rock-salt KCl in Fm-3m
functional: r2SCANh
remark: without LO-TO splitting
top zone-centre optical mode: 145 cm⁻¹
lab value: highest zone-centre phonon 145.4 cm⁻¹

rock salt silver(I) bromide
functional: r2SCAN0
zone-center transverse-optic mode frequency ωTO: 79.0 cm⁻¹
lab value: zone-centre TO phonon 80 cm⁻¹ (infrared reflectivity oscillator fit)

alpha-cobalt in No. 194
functional: PBEsol
elastic tensor component C33: 471 GPa
elastic tensor component C44: 112 GPa
elastic tensor component C66: 112 GPa
lab value: C33 358.1 GPa (hcp, single crystal, 298 K, adiabatic), C44 75.3 GPa (hcp, single crystal, 298 K), C66 71 GPa (hexagonal, single crystal)

CsTmCdTe3 in Cmcm
functional: vdW-DF-cx
remark: 4f levels left out
calculated lowest direct bandgap: 1.44 eV
lab value: band gap 2.01 eV (orthorhombic)

filled skutterudite P12PrRu4
functional: MS2
elastic tensor component C33: 314 GPa
elastic tensor component C44: 111 GPa
elastic tensor component C66: 111 GPa

C40 vanadium disilicide in No. 181
functional: r2SCAN
net magnetization: 0.00 μB per atom

α-Li2IrO3 in C2/m
functional: vdW-DF2
remark: without LO-TO splitting
top zone-centre optical mode: 613 cm⁻¹
lab value: highest zone-centre phonon 640 cm⁻¹ (powder, micro-Raman)

eitelite C2MgNa2O6
functional: r2SCAN0
elastic tensor component C33: 113 GPa
elastic tensor component C44: 26.6 GPa
elastic tensor component C66: 71.6 GPa

gamma-cuprous bromide in No. 216
functional: r2SCAN
zone-center transverse-optic mode frequency ωTO: 132 cm⁻¹
lab value: zone-centre TO phonon 125 cm⁻¹ (zincblende)

delta-erbium sesquisulfide
functional: r2SCAN+D3
remark: 4f levels left out
calculated Eg: 1.76 eV
lab value: band gap 2.58 eV (monoclinic, single crystal)

cubic KTO
functional: rVV10
ΔEf: -2.90 eV/atom
lab value: formation enthalpy -1408 kJ/mol (perovskite, powder, calorimetry)

tetragonal AgAlTe2 (silver aluminium telluride) in No. 122, geometry: r2SCAN-rVV10
functional: G₀W₀@r2SCAN, plus r2SCAN's shift by spin-orbit coupling
calculated Eg: 2.16 eV
lab value: band gap 2.35 eV (chalcopyrite)

bütschliite C2CaK2O6
functional: RPBE, Reuss's bound, as under hydrostatic pressure
incompressibility: 23 GPa
lab value: bulk modulus 48.8 GPa (single crystal, 298 K, single-crystal synchrotron XRD in helium to 6 GPa)

orthorhombic BaF4Fe in No. 36
functional: r2SCAN+D4
calculated lowest direct bandgap: 1.40 eV

monoclinic CdGe2Na2Se6 in No. 9
functional: BLYP
remark: it relaxed far from the starting structure
calculated lowest direct bandgap: 1.16 eV

orthorhombic CaMgSi (calcium magnesium silicide) in No. 62
functional: vdW-DF2
P-wave velocity: 6.65 km/s
transverse elastic wave velocity: 4.13 km/s
θD: 472 K

CsCl-type IrZr
functional: vdW-DF-cx
lattice parameter a: 3.273 Å
lab value: a = 3.318 Å (B2)

orthoferrite YbFeO3 in Pnma
functional: r2SCAN+U, corrected for spin-orbit coupling
ΔEf: -2.66 eV/atom

alpha-magnesium bismuthide in No. 164
functional: MS2
elastic tensor component C33: 71.9 GPa
elastic tensor component C44: 15.5 GPa
elastic tensor component C66: 14.4 GPa

theta-Al13Fe4
functional: optB86b-vdW
lattice parameter a: 15.366 Å
unit-cell parameter b: 7.999 Å
lattice constant c: 12.389 Å
β angle: 107.69 °
lab value: a = 15.495, b = 8.084, c = 12.491 Å (monoclinic, powder XRD, on the paper's own axes)

monoclinic AuITe in No. 14, geometry: r2SCAN-rVV10
functional: an optimally tuned hybrid with spin-orbit coupling
calculated lowest direct bandgap: 1.47 eV
lab value: optical gap 0.9 eV (approximate value, spectral reflectance)

rock-salt CoO in Fm-3m
functional: rev-vdW-DF2
spin moment of cobalt: 2.31 μ_B
lab value: ordered moment 3.8 μB (NaCl type, for Co, extrapolated to 0 K)

ferroelectric LN
functional: RPBE
calculated lowest direct bandgap: 3.65 eV
lab value: smallest direct gap 4.12 eV (optical absorption)

CsCl-type AlPd
functional: B3LYP
cell volume per atom: 14.7 A^3/atom

Er2CdS4 in Fd-3m
functional: RPBE
remark: 4f levels left out
calculated lowest direct bandgap: 1.26 eV
lab value: optical gap 1.8 eV (spinel, approximate, optical absorption)

tetragonal Ca12Al14O33 (C12A7) in No. 82
functional: PBE+D3
remark: the highest of several in any direction
longitudinal optical phonon frequency at the Γ point: 910 cm⁻¹

GdSi in Pnma
functional: r2SCAN+rVV10
cell volume per atom: 22.1 A^3/atom
lab value: volume 22.12 Å³/atom (diffraction)

Pd2HfGa in Fm-3m
functional: RPBE
net magnetization: 0.00 μB per atom

RTP (rubidium titanyl phosphate)
functional: LAK
cell volume per atom: 14.1 A^3/atom
lab value: volume 13.91 Å³/atom (293 K, diffraction)

monoclinic CdGe2Na2S6 in No. 9
functional: revPBE+D3
lattice parameter a: 7.143 Å
unit-cell parameter b: 12.562 Å
lattice constant c: 11.434 Å
β angle: 98.57 °

tetragonal spinel lithium zinc niobate in No. 95
functional: HSE06+D3
ΔEf: -2.35 eV/atom

cubic vacancy-ordered double perovskite rubidium hexaiodotellurate, geometry: r2SCAN-rVV10
functional: G0W0 and the Bethe-Salpeter equation, for the lowest exciton, which may be dark or indirect
remark: estimated for the indirect exciton, with the direct one at 2.44 eV
calculated optical energy gap: 1.90 eV
lab value: Rb2TeI6 (P4/mnc): optical gap 1.43 eV (optical)